HOF (P2<sub>1</sub>2<sub>1</sub>2<sub>1</sub>, no. 19) by rev-vdW-DF2 → calculated minimum direct band gap 3.139 eV
Pm2O3 (P-3m1) by HSE06+BSE → RI at 589 nm (incl. excitons) 2.263
Ru<sub>4</sub>Ni<sub>5</sub>Pt (Amm2, no. 38) by PET-OMat-S (machine-learned potential) → G<sub>Hill</sub> 107.4 GPa, Hill Young's modulus E<sub>H</sub> 279.7 GPa, polycrystalline Poisson's ratio ν (Hill average) 0.302, polycrystalline longitudinal sound velocity 5.657 km s⁻¹, transverse sound velocity v<sub>t</sub> of the polycrystalline aggregate 3.013 km s⁻¹, θ<sub>D</sub> from the mean sound velocity 431.5 K
BaMgNi5P2 (P4/mmm) by rSCAN → N(E) within ~0.2 eV of E<sub>F</sub> 0.623 states/eV per atom
Ag2NiAu (P4/mmm) by HISS+SOC → calculated band-gap energy 0.0 eV
Hg5SSeTe3 (R3m), +0.8% biaxial strain in the (0001) plane by Stillinger-Weber (force field) → atomic volume 31 Å³ per atom
CsLaAs (Imm2, no. 44) by PET-OMat-S (machine-learned potential) (remark: without LO-TO splitting) → ω<sub>max</sub>(Γ) 160 cm⁻¹
V<sub>2</sub>W<sub>2</sub>Mo<sub>3</sub> (C2/m, no. 12), -1.5% biaxial strain in the (001) plane by PBEsol (remark: doubtful: the average over energy may be far from the value at the Fermi level itself, and can even change the other way) → N(E) within ~0.2 eV of E<sub>F</sub> 0.504 states/eV per atom
Al7P2N3Sb2 (Cm) by PET-MAD-S 1.6 (machine-learned potential) → atomic volume 17 Å³ per atom
CuAuAl<sub>2</sub>Te<sub>4</sub> (I-4, no. 82), at 2 GPa by r²SCAN → m<sub>h</sub>* (harmonic average over directions) 0.315 m_0
AlBiO<sub>3</sub> (C2/m, no. 12), -2% biaxial strain in the (001) plane by HSE06 → calculated band-gap energy 3.4 eV
Pb<sub>2</sub>SnNb<sub>3</sub>O<sub>9</sub> (Cmmm, no. 65), +1.12% shear strain between [100] and [001] by PET-OMAD-S (machine-learned potential) → strain energy 0.142 meV/atom, shear stress 0.320 GPa
CaMg<sub>5</sub>InGa (C2/c, no. 15), on the lattice of CaMg5AlGa by PET-MAD-S 1.6 (machine-learned potential) → bulk modulus 42 GPa
NaBaVF<sub>6</sub> (P312, no. 149), -1% biaxial strain in the (0001) plane by HSE06 → calculated band-gap energy 3.7 eV
CrTi2HfN4 (R3m), at 4 GPa by PBEsol → calculated band-gap energy 0.0 eV
TaMo<sub>8</sub> (I4/mmm, no. 139), +1.5% biaxial strain in the (100) plane by EAM (force field) → strain energy 10.06 meV/atom, direction-averaged in-plane stress σ<sub>ip</sub> (positive for tension) 6.673 GPa
hexagonal tungsten silicide, +2% uniaxial strain along [0001] by LDA → atomic volume 13 Å³ per atom [experiment: unstrained WSi2 (I4/mmm): volume 13.48 Å³/atom (diffraction)]
ZrVI<sub>6</sub> (P-31m, no. 162) by r²SCAN+D3(BJ) → electron band mass 0.81 m_0
fcc Rn, started as R-3m by PET-MAD-S 1.6+D3(BJ) (machine-learned potential) → bulk modulus 3 GPa
YRu2BP (Cmcm) by PBEsol → atomic volume 15 Å³ per atom
AuS (P21/c) by rev-vdW-DF2 → heat of formation -0.1 eV per atom
Fe<sub>2</sub>Co<sub>2</sub>Cu<sub>5</sub>Au<sub>3</sub> (Cm, no. 8), -0.5% biaxial strain in the (001) plane by PBEsol → atomic volume 13 Å³ per atom
hexagonal tripotassium bismuthide (P6<sub>3</sub>/mmc, no. 194) by PET-OMAD-S+D3(BJ) (machine-learned potential) → softest optical mode frequency at q = 0 (negative if unstable) 28.61 cm⁻¹
Zr<sub>2</sub>TiCu<sub>3</sub> (P4/mmm, no. 123) by LDA → N(E) within ~0.2 eV of E<sub>F</sub> 1.397 states/eV per atom, largest local magnetic moment (spin contribution) 0.002 Bohr magnetons